First-principles data

Crystal & Symmetry & Case & Method & Remark & Highest phonon wavenumber at q = 0 (without LO–TO splitting) [cm⁻¹] & experiment \\
\hline
Cu$_{2}$Zn$_{2}$F$_{7}$ & C2/m, no. 12 & - & SevenNet-l3i5 (machine-learned potential) & without LO-TO splitting & 549 & - \\
LaTlSe$_{2}$ & R-3m, no. 166 & - & PBEsol & without LO-TO splitting & 153 & - \\
Ag3AsSe4 & P-43m & - & PET-MAD-S 1.6 (machine-learned potential) & without LO-TO splitting & 238 & - \\
Co$_{6}$CdHg$_{2}$Si$_{3}$ & Cmmm, no. 65 & - & PBEsol & without LO-TO splitting & 382 & - \\
PdAg$_{6}$Au$_{2}$In$_{3}$ & P3m1, no. 156 & - & MACE-MPA-0 (machine-learned potential) & without LO-TO splitting & 135 & - \\
CS$_{2}$ & Pnma, no. 62 & external pressure of 2 GPa & LDA & without LO-TO splitting & 1543 & CS2 (Cmce) at ambient pressure: highest zone-centre phonon 1530 cm⁻¹ (ATR infrared) \\
La$_{3}$CoO & Pm-3m, no. 221 & - & MACE-MPA-0 (machine-learned potential) & without LO-TO splitting & 218 & - \\
WNi2Si2 & I4/mmm & - & SevenNet-0 (machine-learned potential) & without LO-TO splitting & 526 & - \\
Mo$_{3}$Rh$_{4}$Ni & Cmm2, no. 35 & - & PBEsol & without LO-TO splitting & 229 & - \\
H8Co3P2O12 & P21/c & - & HSE06 & without LO-TO splitting & 3468 & - \\
WCoNi$_{6}$ & P4/mmm, no. 123 & - & PET-OMat-S (machine-learned potential) & without LO-TO splitting & 257 & - \\
Cd$_{3}$SbI$_{3}$ & Pm-3m, no. 221 & - & PET-OMat-S (machine-learned potential) & without LO-TO splitting & 92 & - \\